{"formula": "ZrTiN", "sg": "#12", "case": "neutral nitrogen self-interstitial (Nᵢ), 36-atom cell, from the pure elements", "xc": "r2SCAN+SOC", "remark": "doubtful: it includes the strain energy of another functional's geometry", "formation energy [eV]": -3.83}
{"formula": "ZrFe2Zn20", "sg": "Fd-3m", "xc": "SevenNet-0 (machine-learned potential)", "bulk modulus [GPa]": 99}
{"formula": "MnAg₈Cu₂", "sg": "#12", "xc": "PBEsol", "magnetic moment [μB/atom]": 0.37}
{"formula": "Ru₄Zn₂SnGe", "sg": "#123", "case": "neutral antisite zinc on the germanium sublattice (ZnGe), 32-atom cell, from the pure elements", "xc": "r2SCAN+SOC", "remark": "doubtful: it includes the strain energy of another functional's geometry", "formation energy [eV]": 1.06}
{"formula": "Ta2NbB6", "sg": "P-31m", "case": "neutral Ta vacancy, 27-atom cell, from the pure elements", "xc": "TPSS", "remark": "doubtful: it includes the strain energy of another functional's geometry", "formation energy [eV]": 1.27}
{"formula": "LaScSe₂", "sg": "#166", "xc": "HSE06", "density of states within about 0.2 eV of the Fermi level [states/eV per atom]": 0.447, "mean Fermi velocity [10⁵ m/s]": 6.649}
{"formula": "MgY₂CoC", "sg": "#123", "case": "palladium incorporated on the cobalt sublattice (PdCo), 25% Pd", "xc": "vdW-DF3-opt2", "density of states within about 0.4 eV of the Fermi level [states/eV per atom]": 0.656}
{"formula": "Nb₅W₃", "sg": "#123", "case": "neutral missing tungsten atom (VW) (site 1 of 2), 32-atom cell", "xc": "r2SCAN", "density of states within about 0.4 eV of the Fermi level [states/eV per atom]": 0.871}
{"formula": "Hf₃Ti₃Ge₂Si", "sg": "#157", "case": "neutral antisite germanium on the titanium sublattice (GeTi), 27-atom cell", "xc": "r2SCAN", "mean outward shift of the defect site's first shell of neighbours [Å]": 0.015, "largest shift of a host atom [Å]": 0.131}
{"formula": "EuCd₂Sb₂(10-11) slab", "sg": "#164", "case": "10.7 Å film", "xc": "PBEsol", "mean distance to the nearest neighbour [Å]": 2.880, "distance between the film's outermost nuclei [Å]": 8.042, "shortest distance between two atoms [Å]": 2.771}
{"formula": "MgPt₂Zn₂Ga₂(11-20) slab", "sg": "#166", "case": "8.6 Å film", "xc": "BEEF-vdW", "work function [eV]": 4.62}
{"formula": "ε-In₂S₃(10-10) slab", "case": "5.7 Å film", "xc": "sX-LDA", "calculated band gap [eV]": 2.52, "experiment": "bulk In2S3 (I41/amd): band gap = 2.12 eV (powder, optical characterisation)"}
{"formula": "K₃AlO₃", "sg": "#12", "case": "germanium incorporated on the aluminum sublattice (GeAl), 1 in 4", "xc": "r2SCAN", "substitution energy [eV]": 4.50}
{"formula": "Pd₅Al₆(010) slab", "sg": "#12", "case": "12.6 Å film", "xc": "r2SCAN+rVV10", "density of states within about 0.2 eV of the Fermi level [states/eV per atom]": 0.323}
{"formula": "TaNbSi2P2", "sg": "P4mm", "case": "neutral P vacancy (next to 1 Nb, 4 P and 4 Ta), 24-atom cell, from the pure elements", "xc": "PET-MAD-S 1.6 (machine-learned potential)", "formation energy [eV]": 2.54}
{"formula": "Ga₄Al₂N₅P", "sg": "#8", "case": "neutral missing nitrogen atom (VN) (site 3 of 5), 36-atom cell", "xc": "PBEsol", "calculated gap between filled and empty levels [eV]": 0.000}